Crystal; Symmetry; Case; Method; Remark; Result; measured
FeIrSe3; Cmc21, #36; -; PBEsol+DMFT; -; "maximum PM-phase persistent d-shell moment 0.170 Bohr magnetons; maximum short-time (τ = 0) d-shell moment 1.574 Bohr magnetons; mass enhancement m*/m 1.164"; -
AsO4P; I41/a, #88; under 6 GPa pressure; PBEsol; -; V/N 9.6 Å3/atom; AsO4P (Pnma) at ambient pressure: volume = 12.71 Å³/atom (diffraction)
BaGd2S3; C2/m, #12; -; HSE06; -; E_form -2.18 eV/atom; -
Al5S4Se; Immm, #71; -; PET-OMAD-S (machine-learned potential); without LO-TO splitting; highest Γ-point phonon frequency 282 cm^-1; -
Ag5Co4Nb; P4/mmm, #123; -; r2SCAN; -; calculated energy gap 0.00 eV; -
Ru6CuRhAl16; C2/m; -; PBEsol; -; V/N 13.8 Å3/atom; -
Mg5Ni3O8; R-3m, #166; magnetic configuration: parallel; HSE06; -; largest local magnetic moment (spin contribution) 1.698 Bohr magnetons; -
K2HgSe2; C2/m; -; r²SCAN0; -; calculated direct band gap 3.567 eV; -
Pb4ZnSeTe4; I4/mmm; -; WC; -; V/N 31.2 Å3/atom; -
MoTi2Zn2Zr; Cmmm, #65; [001] axis strained uniaxially by -1.5%; HSE12s; -; V/N 16.7 Å3/atom; -
In3IrO; R-3c, #167; -; OFR2; -; D(E) averaged from about 0.2 eV below to about 0.2 eV above E_F 0.264 states/eV per atom; -
AlCu4Zn; C2/m, #12; -; PET-OMAD-S (machine-learned potential); -; V/N 12.1 Å3/atom; -
C2F6Hg2O6S2; P-1, #2; under 3 GPa pressure; DD-RSH-CAM; -; calculated direct band gap 6.534 eV; -
YCu2O4; I41/a; +3% biaxial strain in the (001) plane, other dimensions held; PBEsol; -; "spin polarization near E_F 22.26 %; largest local magnetic moment (spin contribution) 0.229 Bohr magnetons; E_strain 18.75 meV atom⁻¹; average in-plane normal stress (+ tensile, − compressive) 9.180 GPa"; -
PTa; I41md, #109; under biaxial strain of -3% in the (100) plane; LDA; -; V/N 14.7 Å3/atom; -
Bi4SSeTe4; P2/m, #10; [010] axis strained uniaxially by -0.75%; PET-OMat-S+D3(BJ) (machine-learned potential); -; V/N 31.1 Å3/atom; -
O2Ta; I41/a, #88; applied [110]–[001] shear of +3%; r²SCAN+SOC; -; "harmonic mean of the directional hole effective masses 2.555 m0; E_strain 3.382 meV atom⁻¹; shearing stress 3.087 GPa"; -
SnAsS3; C2/m; -; TASK; -; "lowest photon energy hν with α ≥ 10 μm⁻¹ 2.418 eV; reflectance at 589 nm 30.50 %; refractive index at 589 nm 3.467; k (193 nm) 1.725"; -
Te; P3121, #152; applied [11-20]–[1-100] shear of +5.4%; MS-B86bl; -; "E_strain 3.785 meV atom⁻¹; shearing stress 0.661 GPa"; -
BaCa3Sr2; P4/mmm, #123; under biaxial strain of +1% in the (100) plane; HSE06; -; calculated energy gap 0.00 eV; -
ScPd6Ge2; P-62m; -; r²SCAN+rVV10; -; V/N 15.2 Å3/atom; -
Fe2Sn; P-3m1, #164; -; WC; -; magnetization M 1.60 μB per atom; -
chalcopyrite AgAlSe2; -; under biaxial strain of +0.5% in the (001) plane; HSE06; -; relative change in the (001) interplanar spacing -0.714 %; -
TiW; Cmmm, #65; -; r2SCAN; -; "D(E) averaged from about 0.4 eV below to about 0.4 eV above E_F 1.210 states/eV per atom; energy per atom referenced to the Fd-3m atomic arrangement 27.25 meV atom⁻¹"; -
Cd8Cu3Ir; Pm-3m, #221; -; HSE06; without LO-TO splitting; highest Γ-point phonon frequency 166 cm^-1; -
Au2In2Bi; P-3m1; -; LDA; doubtful: the k-mesh, or the interpolation on it, may be too coarse; D(E) averaged from about 0.2 eV below to about 0.2 eV above E_F 0.410 states/eV per atom; -
As3I2NaO4; Amm2, #38; -; r²SCAN+D3(BJ); -; average electron effective mass 0.31 m0; -
Sn3Si3C8; R3m; -; r2SCAN; doubtful: the average over energy may be far from the value at the Fermi level itself, and can even change the other way; D(E) averaged from about 0.4 eV below to about 0.4 eV above E_F 0.034 states/eV per atom; -
CrCs2H6Li; P-3m1, #164; AFM, alternating (10-10) planes; r2SCAN; -; magnetization M 0.00 μB per atom; -
Rb2KI3Br6; C2/m; -; mBEEF; -; average electron effective mass 1.05 m0; -
Sr2Ag2ZrSe4S; Cm; -; HSE06; -; E_form -1.41 eV/atom; -
As2BaLaPd2; P-3m1, #164; -; PBEsol; -; D(E) averaged from about 0.2 eV below to about 0.2 eV above E_F 0.288 states/eV per atom; -